First-principles data

[PBE] corundum-type Ga2O3: energy relative to the C2/m structure = 9.23 meV/atom
[MACE-MPA-0 (machine-learned potential)] monoclinic WGeSi (Cm, #8): formation energy = -0.14 eV/atom
[PBE+U] monoclinic Tl2CrV3O8 (C2/m, #12): volume = 13.3 Å³/atom
[rev-vdW-DF2] monoclinic SbBN2 (C2/m, #12), at the lattice parameters of AlBN2: mean distance to the nearest neighbour = 1.616 Å, mean distance from the Sb site to its 3 nearest neighbours = 2.048 Å
[optB88-vdW] monoclinic SbPO5 (C2/c, #15): hole mass (harmonic mean over directions) = 3.498 m_e
[PBE] monoclinic Pt5NiGe2Si (Pm, #6): volume = 15.0 Å³/atom
[PBE] cubic ScN: Poisson's ratio (Hill average) = 0.190, longitudinal speed of sound in a polycrystal = 9.800 km/s, transverse speed of sound in a polycrystal = 6.061 km/s, elastic Debye temperature = 880.9 K [lab value: Debye temperature = 721 K]
[PBEsol] rhombohedral Sn3SiO8 (R-3, #148), (0001) biaxial strain, ε = +1.6% (remark: doubtful): calculated band gap = 1.04 eV
[r2SCAN] rhombohedral LuFe2O4 (R-3m, #166), ferromagnetic order: density of states within about 0.2 eV of the Fermi level = 0.383 states/eV per atom, spin polarisation near the Fermi level = -100 %, largest spin moment on one atom = 3.624 μB
[optB86b-vdW] VReTe4 (P-6m2), at 3 GPa: spin polarisation near the Fermi level = -33.78 %, largest spin moment on one atom = 0.625 μB
[LDA] cubic TaCo2 (Fd-3m, #227) (remark: doubtful): volume = 11.9 Å³/atom [lab value: volume = 12.59 Å³/atom (diffraction)]
[PBE] Ba2CuTe3 (P-6), at 8 GPa (remark: doubtful): density of states at the Fermi level = 0.225 states/eV per atom
[PBE] trigonal ZrTi2N3 (P-3m1, #164), uniaxial strain ε = -1.5% along [0001]: volume = 10.4 Å³/atom
[r2SCAN] monoclinic ZrWO5 (Pm, #6), (001) biaxial strain, ε = +2%: longest distance from W to its first shell of neighbours = 2.166 Å, strain normal to the (001) plane = -0.738 %
[PBE] thortveitite-type In2Ge2O7, uniaxial [100] strain of +1.6%, laterally clamped: calculated band gap = 1.71 eV [lab value: unstrained In2Ge2O7 (C2/m): band gap = 4.43 eV]
[LDA] TaMoSe4 (P-6m2), +2% biaxial strain in the (0001) plane: density of states within about 0.2 eV of the Fermi level = 0.434 states/eV per atom
[PBE+D3(BJ)] orthorhombic W2Se3Te (Pmc2_1, #26): density = 9.632 g/cm³, mean distance to the nearest neighbour = 2.567 Å, lattice constant a = 3.335 Å, lattice constant b = 5.764 Å, lattice constant c = 13.13 Å
[rev-vdW-DF2] rhombohedral Ga2NP (R-3m, #166): density of states within about 0.2 eV of the Fermi level = 0.289 states/eV per atom, mean Fermi velocity = 8.443 10⁵ m/s
[PBEsol] orthorhombic MnFe2Co4Ni5 (Pmmm, #47), pressurized to 12 GPa: volume = 10.0 Å³/atom
[LDA] hexagonal SnS (P6_3mc, #186), at the lattice parameters of PbS: density of states within about 0.2 eV of the Fermi level = 0.064 states/eV per atom
[MACE-MPA-0 (machine-learned potential)] orthorhombic Ba2CaTi3O9 (Cmm2, #35): lowest optical phonon at the zone centre (negative if imaginary) = 83.55 cm⁻¹
[PBE] rhombohedral Cd2In3GaO8 (R-3m, #166), (0001) biaxial strain, ε = -1.6%: lattice constant a = 6.420 Å, lattice constant c = 15.86 Å, density = 6.750 g/cm³, mean distance to the nearest neighbour = 2.112 Å, shortest distance from O to its first shell of neighbours = 2.060 Å, longest distance from O to its first shell of neighbours = 2.204 Å
[PBE] trigonal In2GaAl3P6 (P3m1, #156), at the lattice parameters of In2GaAl3As6: bulk modulus = 41 GPa
[optB86b-vdW] hexagonal Ca3BPO3 (P6_3/mmc, #194): calculated band gap = 2.53 eV